mBEEF predicts that wurtzite cadmium monosulfide (No. 186) (+1% uniaxial strain parallel to [1-100]) has a cell volume per atom of 25.9 Å3/atom. In the lab, unstrained CdS (P63mc) shows a volume of 25.12 Å³/atom (diffraction). r2SCAN meta-GGA predicts that alpha-PbO2-type SnO2 (Pbcn) (remark: doubtful: two programs disagree under PBEsol) has a calculated smallest direct gap of 2.052 eV. Experiment gives SnO2 (Pbcn) a band gap of 3.74 eV (film, optical transmission).